Simulation summary

BaCdSi2O6 (C2/c)
functional: r2SCAN meta-GGA
ΔE vs. competing phases: 21 meV atom⁻¹

orthorhombic KIBr2 (Pnma)
functional: HSE06 hybrid DFT
calculated bandgap: 2.95 eV

triclinic MoOCl4 (P-1)
functional: r2SCAN+rVV10
formation enthalpy: -1.30 eV/atom
expt.: MoOCl4 (phase not stated): formation enthalpy -153.43 kcal/mol (solution calorimetry)

hexagonal intermetallic CeNi3Cu2 (P6/mmm)
functional: r2SCAN meta-GGA
max. atomic moment: 0.70 Bohr magnetons
μ_0M_s: 0.00 T
abs(P(EF)): 0.0 %
energy advantage of parallel spin alignment over the best alternative arrangement: -26 meV per magnetic atom

orthorhombic barium lanthanum nickel oxide (Ba2LaNiO5) (Ima2)
functional: r2SCAN+U
calculated bandgap: 1.58 eV

NaMnF4 (I-42m)
functional: r2SCAN+U+rVV10
max. atomic moment: 3.25 Bohr magnetons
μ_0M_s: 0.00 T
energy advantage of parallel spin alignment over the best alternative arrangement: -9 meV per magnetic atom
expt.: NaMnF4 (P21/c): ordered moment 3.5 μB (for Mn, 4 K, neutron powder diffraction)

cubic cesium lithium chromium oxide (CsLiCrO4) (F-43m)
functional: HSE06 hybrid DFT
calculated bandgap: 4.43 eV

tetragonal lanthanum niobium oxide (LaNbO4) (I4_1/a)
functional: DFT (PBEsol)
calculated smallest direct gap: 4.25 eV
expt.: LaNbO4 (C2/c): optical gap 4.35 eV (from a fit that allows for excitons, at an unstated temperature, by diffuse reflectance, on a powder)